Compound  Space group  Theory  Result  measured
Ga1 K1 O2  Cmce, #64  DFT (r2SCAN)  volume 16.2 Å³/atom  Ga1 K1 O2 (Pbca): volume = 15.07 Å³/atom (diffraction)
LuZrOsZn  P4/nmm  DFT (r2SCAN)  net moment 0.00 μB/atom  -
Al1 Cu1  P-6m2, #187  DFT (r2SCAN)  volume 13.3 Å³/atom  Al1 Cu1 (C2/m): volume = 14.03 Å³/atom (diffraction)
C2 N1 Ta3  P6_3/mmc, #194  DFT (r2SCAN)  density 14.51 g/cm³; cohesive energy 8.12 eV/atom; states at Fermi level 0.356 per eV per atom  -